Computed values

La2NiO4 [P4_2/ncm] by r2SCAN+U -> formation energy per atom -3.0 eV atom⁻¹
Cs2LiIr(CN)6 [Fm-3m] by a learned potential, harmonic, on a structure that the potential relaxed and DFT didn't -> MLIP-predicted lowest ω_opt(Γ) (< 0 if imaginary) -64 1/cm, ω_max(Γ) (MLIP, no LO-TO splitting) 2228 1/cm, minimum phonon frequency over cell-doubling q-points with a machine-learned interatomic potential (negative values denote imaginary frequencies) -62 1/cm, imaginary soft-mode frequency from an ML potential (most negative value, 0 if none) -64 1/cm, upper limit of the phonon spectrum predicted by an ML potential 2229 1/cm
rhombohedral perovskite LAO by HSE -> theoretical bandgap 5.3 eV; vs experiment: band gap 5.6 eV (single crystal, optical measurement)
yttrium monosulfide [Pm-3m] by r²SCAN -> red-green coordinate a* minus yellow-blue coordinate b* -0.1
B11 TiCu by r²SCAN -> theoretical bandgap 0.0 eV
Sc3TlO [Pm-3m] by the Boltzmann equation for a metal (on r2SCAN's electron-phonon coupling, with PBEsol's spin-orbit correction) -> electron mean free path λ at 300 K (r2SCAN, with any SOC correction) 4.5 nm, phonon-limited electrical resistivity at 300 K (r2SCAN, including any spin-orbit correction) 34.84 μΩ-cm, line resistivity at 8 nm linewidth and 300 K (square cross-section, r2SCAN with any spin-orbit coupling correction) 47.5 μΩ-cm, r2SCAN Drude scattering time τ of electrons at 300 K, including any SOC correction 12.0 fs, ratio of worst-direction to best-direction resistivity in r2SCAN, after any SOC correction 1.00, minimum over directions of the phonon-limited resistivity ρ at 300 K (r2SCAN, with SOC correction if any) 34.84 μΩ-cm
MgRh2P [Pnma] by r2SCAN, Reuss's bound at 300 K -> BR (300 K, r2SCAN) 149.2 GPa
HgPb2Sb2 [R-3m] by r2SCAN+rVV10 -> shear modulus 12 GPa, modulus of elasticity 32 GPa
NiSn(BO3)2 [R-3] by r2SCAN+U -> formation energy per atom -2.2 eV atom⁻¹
AgCuZnSiTe4 [I-4], (102)-oriented surface by r2SCAN+rVV10 -> E_surf 0.5 J m⁻²
CoTi2Te4 [C2/m] by r2SCAN+DMFT at 600 K with no U on the anions and a fixed double counting, paramagnetic, from the conductivity under 0.5 eV -> plasma energy from the DMFT conductivity integrated up to 0.5 eV 2.38 eV
La2IrAu [P2_1/m] by r²SCAN -> mass density 10.62 g cm⁻³, energy relative to the most stable decomposition products 21 meV per atom, cohesive energy of the solid 5.48 eV atom⁻¹, DOS at the Fermi level 0.69 per eV per atom
ZrTiN2 [P4/mmm] by linear response in r2SCAN -> electron-phonon coupling constant λ 1.05
CaFe2O4-type BaLa2O4 by r²SCAN -> V/N 18 Å3/atom
lithiowodginite (LiTa3O8), (11-1)-oriented surface by r²SCAN -> E_surf 1.2 J m⁻²
CuCrSnS4 [Imma], (031) surface by r²SCAN -> E_surf 0.7 J m⁻²